Benchmark for 1H-CaAlSi

Superconducting temperature. Measurements give 6.5 K (by susceptibility, resistivity and heat capacity, on a single crystal). Calculations give 5.5 K with r2SCAN, by McMillan's formula, 5.1 K with isotropic Eliashberg theory in r2SCAN, 5.8 K with r2SCAN, by Allen and Dynes formula, 5.5 K with anisotropic Eliashberg theory in r2SCAN and 5.1 K with DFT (r2SCAN).

Lattice constant c. Measurements give 4.414 Å (hexagonal 1H, flat AlSi planes, single crystal, synchrotron x-ray and neutron diffraction). Calculations give 4.293 Å with DFT-PBEsol, 4.377 Å with DFT-PBE and 4.411 Å with DFT (r2SCAN).

Lattice constant a. Experiment gives 4.196 Å (hexagonal 1H, flat AlSi planes, single crystal, synchrotron x-ray and neutron diffraction). Calculations give 4.189 Å with DFT (r2SCAN), 4.211 Å with DFT-PBE and 4.19 Å with DFT-PBEsol.

Band gap. In the lab it is 0 eV (a metal, no gap). Calculations give 0.00 eV with BEEF-vdW, 0.00 eV with DFT-PBE, 0.00 eV with rev-vdW-DF2, 0.00 eV with PBE+D3, 0.00 eV with DFT (r2SCAN), 0.00 eV with DFT-PBEsol, 0.00 eV with r2SCAN+rVV10, 0.00 eV with PBE+rVV10L and 0.00 eV with PW91.